Computed values

monoclinic Li₂CrO₃ (space group P2₁/m)
functional: r2SCAN+U
net magnetic moment μ: 0.00 μB/atom

tetragonal FeGaGe (space group P4/nmm)
functional: a learned potential, on a structure that the potential relaxed and DFT didn't
V_MLIP (MLIP-relaxed geometry, not DFT-relaxed): 14.36 Å^3/atom
E_f (MLIP energy and geometry, not DFT-relaxed): -0.117 eV atom⁻¹
MLIP energy above competing phases (MLIP-relaxed structure, no DFT relaxation): 19 meV atom⁻¹

trigonal PrIrPtB (space group P3₂12)
functional: DFT-PBE
volumetric mass density: 13.02 g/cm^3
energy relative to competing phases: 80 meV atom⁻¹
density of states at the Fermi level: 0.60 per eV per atom

monoclinic Co₃Fe₃O₆(BO₃)₂ (space group P2₁/m)
functional: DFT-r2SCAN
volume per atom: 10.1 Å^3/atom

trigonal BiPtOsO₆ (space group P312)
functional: DFT-r2SCAN
volume per atom: 13.1 Å^3/atom

Er2AlSi2 (space group Immm)
functional: DFT-PBE
volume per atom: 19.9 Å^3/atom
observed: volume 19.56 Å³/atom (diffraction)

orthorhombic CsCuTiF₇ (space group Cmcm)
functional: r2SCAN+U
volumetric mass density: 3.93 g/cm^3
energy relative to competing phases: 55 meV atom⁻¹

Cu3NbPdS4 (space group I222)
functional: r2SCAN+rVV10
volume per atom: 17.7 Å^3/atom

orthorhombic SrCu₂GeSe₄ (space group Ama2)
functional: r2SCAN+rVV10
volumetric mass density: 5.34 g/cm^3
energy relative to competing phases: 13 meV atom⁻¹
cohesive energy Ec: 3.94 eV atom⁻¹
observed: density 5.279 g/cm³ (orthorhombic, single crystal, from X-ray cell)

orthorhombic ZnThO₃ (space group Pnma)
functional: DFT-HSE06
calculated band-gap energy: 5.08 eV

orthorhombic KCuHfS₃ (space group Cmcm)
functional: the study of doping limits (r2SCAN+rVV10, against HSE06's band edges)
p-type Fermi-level pinning energy above the valence-band maximum: -0.71 eV
upper limit of the Fermi level under n-type doping, measured down from the CBM: 0.16 eV

double perovskite Sr₂ScReO₆
functional: DFT-r2SCAN
volume per atom: 12.8 Å^3/atom